First-principles data

## BaCaCrF7 in P21/c, (100) surface
r2SCAN+U results
γ_surf: 0.54 J/m²

## CdC₆O₂N₁₀H₈ in Fdd2
HSE06 results
theoretical VBM–CBM gap: 5.67 eV

## La₂Rh₅Cu₅ in Pmmm
r²SCAN results
B0: 151 GPa

## V₂Ru₂Ge in I4/mmm
r²SCAN results
mass density: 9.39 g/cm^3
ΔE vs. competing phases: 66 meV atom⁻¹
atomisation energy per atom: 5.52 eV atom⁻¹
total density of states (TDOS) at EF: 0.53 per eV per atom

## Hf₃C₂O in C2/m
r2SCAN+rVV10 results
mass density: 13.04 g/cm^3
atomisation energy per atom: 8.11 eV atom⁻¹
total density of states (TDOS) at EF: 0.24 per eV per atom

## AgIn(SeO₄)₂ in C2/m
r²SCAN results
V/N: 14.6 Å^3/atom

## CdMnAl₄S₈ in P-4
Boltzmann equation in r2SCAN+rVV10 results
remark: without scattering by spins
anisotropy factor κ_lat(max)/κ_lat(min) at T = 300 K from the BTE with the r2SCAN meta-GGA: 1.15
lowest directional κL at 300 K (r2SCAN, phonon BTE): 5.34 W/m·K
direction-averaged lattice thermal conductivity κL at 300 K from dispersion-corrected r2SCAN: 5.88 W/m·K

## La₃Al₂Sn₂ in Immm
Meep, on r2SCAN+rVV10 results
wire grid polarizer contrast ratio at 248 nm: 28.4 dB
248 nm transmittance as a wire-grid polarizer: 46 %

## MgZn3O4 in Pmn21, carriers: both
HSE06 with spin-orbit coupling where it matters, averaged at 300 K, over all directions results
HSE06 mean hole effective mass mh*: 2.50 m₀

## VO in Pmmn
HSE06 results
remark: without scattering by spins
lattice thermal conductivity along the a axis at 300 K from the Boltzmann transport equation with HSE06: 67.91 W/m·K
b-axis lattice thermal conductivity at 300 K (HSE06, phonon BTE): 57.90 W/m·K
HSE06 κph(300 K) along the crystallographic c axis from the Peierls–Boltzmann equation: 49.50 W/m·K
isotropic average of κl at 300 K in the absence of isotopic disorder (HSE06 Boltzmann transport calculation): 58.47 W/m·K
largest eigenvalue of the κl tensor at 300 K (HSE06 + BTE): 67.91 W/m·K

## TbTi2Ga4 in I4/mmm
PBEsol results
B0: 106 GPa

## Rh2NiSn in Fm-3m
r²SCAN results
mass density: 11.00 g/cm^3
atomisation energy per atom: 4.97 eV atom⁻¹

## β-Li₂BeSiO₄
HSE06, without spin-orbit coupling results
theoretical bandgap of the photodiode absorber: 8.04 eV

## ordered GaSe₀.₇₅S₀.₂₅ in P6₃mc
r2SCAN+rVV10 results
E_form: -0.69 eV atom⁻¹

## FeIrO₄ in I4₁md
Boltzmann equation in r2SCAN+U results
relative contribution of phonon coherences to the lattice thermal conductivity at 300 K (BTE, r2SCAN+U): 1.77 %
average phonon linewidth-to-frequency ratio at 300 K from the Boltzmann transport equation with r2SCAN+U: 1.10 %

## Zr₄N₅ in C2/m
phonons alone in r2SCAN, at 300 K results
r2SCAN electron mean free path at 300 K, including any spin-orbit correction: 3.9 nm
phonon contribution to the electrical resistivity at 300 K: 87.95 μΩ cm

## Bi₃InO₇ in C222₁
BSE on r2SCAN results
X-ray linear dichroism (XLD) at the oxygen K edge: 2.95 Mb
redshift of the first oxygen K-edge peak from the conduction band onset by the Bethe-Salpeter equation: 0.2 eV

## Cu2Te3 in C2/m
HSE06 results
E_form: -0.03 eV atom⁻¹

## Y3In5O12 in Ia-3d
r²SCAN results
electron density-of-states effective mass: 0.31 m₀
DOS effective mass md* for holes: 10.38 m₀
minimum CB to CB+1 separation ΔE_min around the CBM: 1.92 eV
m*e along the lightest axis: 0.32 m₀
largest principal value of the conduction-band effective mass tensor: 0.32 m₀
magnitude of the exchange splitting of the conduction band edge: 0.00 eV

## BiIrO4 in C2/c
r²SCAN results
B0: 109 GPa

## KV(HPO₄)(PO₄) in Pc
r2SCAN+U results
remark: without scattering by spins
a-axis lattice thermal conductivity κ_lat at 300 K (r2SCAN+U, phonon BTE): 1.44 W/m·K
κ_lat,b (300 K, BTE, r²SCAN+U): 0.77 W/m·K
κph ∥ c (300 K, BTE, r2SCAN with Hubbard U): 0.93 W/m·K
lattice thermal conductivity along the most conductive direction at 300 K (BTE, r2SCAN+U): 1.48 W/m·K
average lattice thermal conductivity of the isotopically pure crystal at 300 K (BTE, r2SCAN+U): 1.06 W/m·K

## ordered ZnSe₀.₈S₀.₂ in I-4, temperature: 900, bands: hse06, carriers: holes, doping: 19
AMSET without the carriers' screening of phonons (r2SCAN's bands fitted to HSE06's, with spin-orbit coupling) results
hole mobility at 900 K (AMSET): 8 cm² V⁻¹ s⁻¹
μh (AMSET, 900 K, second-best axis): 8 cm² V⁻¹ s⁻¹
Fröhlich scattering fraction for holes in the impurity-free crystal at 900 K: 96 %
polar optical phonon scattering rate of holes in the pure crystal at 900 K: 246.8 per ps
hole drift mobility μ computed using AMSET at a carrier density of 10¹⁹ cm⁻³ and 900 K: 7 cm² V⁻¹ s⁻¹
AMSET electrical conductivity at 900 K for a hole concentration of 10¹⁹ cm⁻³: 12 S/cm

## pseudobrookite-type Sc₂TiO₅, temperature: 300
r²SCAN results
lattice thermal conductivity along the c axis at 300 K (BTE, r2SCAN): 9.78 W/m·K

## half-Heusler ZrPtSn
HSEsol results
remark: without LO-TO splitting
highest phonon wavenumber at q = 0 (without LO–TO splitting): 201 cm-1

## Cd₃TeS₂ in Fdd2
r2SCAN+rVV10 results
shear modulus G: 15 GPa
Young modulus: 42 GPa

## Y5MgIn3 in P63/mcm, (11-22) surface
r²SCAN results
γ_surf: 1.10 J/m²

## Na6MnCl8 in Fm-3m
r²SCAN results
V/N: 23.2 Å^3/atom
experiment: volume 23.59 Å³/atom (diffraction)

## PbZrO₃ in R-3
derived from AMSET without the carriers' screening of phonons (r2SCAN's bands fitted to HSE06's, with spin-orbit coupling), and from the phonons' Boltzmann equation (r2SCAN+rVV10) results
peak p-type ZT at 900 K with the lattice thermal conductivity scaled from 300 K: 0.131

## Fe₆CuInN₂ in Fm-3m
r²SCAN results
E_form: 0.03 eV atom⁻¹

## DyFeO3 in Pnma
HSE06, on the structure from r2SCAN+U results
optical dielectric constant: 4.98

## Cd2SiO4 in R-3
r2SCAN with independent particles and HSE06's gap, at long wavelengths results
IPA birefringence Δn(0) in the static limit: 0.024
long-wavelength refractive index (IPA): 1.71
experiment: Cd2SiO4 (Fddd): size of the birefringence 0.014 (at 589 nm)

## Zr₃GeO in Cmcm
r²SCAN results
electrical resistivity at 300 K: 41.7 μΩ cm